First-principles data

| Crystal | Space group | Case | Method | Remark | Result | observed |
|---|---|---|---|---|---|---|
| PtCoGeSi | Pmc21 | - | DFT-PBE | - | formation energy -0.5 eV per atom | - |
| Nb2ZrO6 | Immm | -0.75% isotropic strain within the (001) plane | DFT-PBE | - | longest distance from O to its first shell of neighbours 2.557 Å; strain normal to the (001) plane 0.824 % | - |
| CuIn2 | P-3m1 | at 4 GPa | DFT-r2SCAN | without LO-TO splitting | highest zone-center phonon frequency 193 cm⁻¹ | - |
| AuGaBr4 | - | isolated sheet, keeping the AgGaBr4 lattice | DFT-HSE06 | - | electron affinity 4.4 eV | - |
| Pt4Na7Sb | R3m | keeping the Pt4Bi7Sb lattice | DFT-PBE | - | density of states within about 0.4 eV of the Fermi level 0.328 states/eV per atom | - |
| rutile TiO2 | - | uniaxial [001] strain of +2%, laterally clamped | DFT (LDA) | - | calculated band gap 1.7 eV | unstrained TiO2 (rutile, P42/mnm): band gap = 3.0 eV |
| Mg3Sb2As2P2 | Cmm2 | uniaxial strain ∥ [010]: +1% | revTPSS | - | density of states within about 0.2 eV of the Fermi level 0.248 states/eV per atom | - |
| ScLaAl2O6 | P-3m1 | - | WC | - | calculated band gap 3.4 eV | - |
| Mg2Nb | Fddd | - | DFT (LDA) | - | density of states within about 0.4 eV of the Fermi level 0.801 states/eV per atom | - |
| BaPbHfZrO6 | I-4 | - | DFT-r2SCAN | - | volume 14 Å³ per atom | - |
| MgMnF4 | P4/mmm | - | DFT-PBE | - | highest zone-centre vibration of the computed cell 433.1 cm⁻¹; largest spin moment on one atom 4.327 μB | - |
| Sc6FeSb2 | P-62m | - | DFT-PBEsol | - | lattice constant a 7.561 Å; lattice constant c 3.840 Å; density 4.971 g/cm³; mean distance to the nearest neighbour 2.799 Å; shortest distance from Fe to its first shell of neighbours 2.599 Å; longest distance from Fe to its first shell of neighbours 2.599 Å | a = 7.587, c = 3.937 Å (diffraction) |
| Hf2Ti2VN5 | Imm2 | - | DFT-PBEsol | - | net magnetic moment 0.0 μB per atom | - |
| SiC | P-6m2 | - | DFT-PBEsol | - | formation energy 1.0 eV per atom | SiC (phase not stated): formation enthalpy = -65.3 kJ/mol, or -0.338 eV/atom (298 K) |
| ordered GeS0.125Se0.875 | Cm | uniaxial strain ∥ [010]: -1.5% | rev-vdW-DF2 | - | mean electron effective mass 0.24 electron masses | - |
| RhTe2 | Pnnm | - | PET-OMat-S (machine-learned potential) | - | volume 24 Å³ per atom | RhTe2 (Pa-3): volume = 22.27 Å³/atom (diffraction) |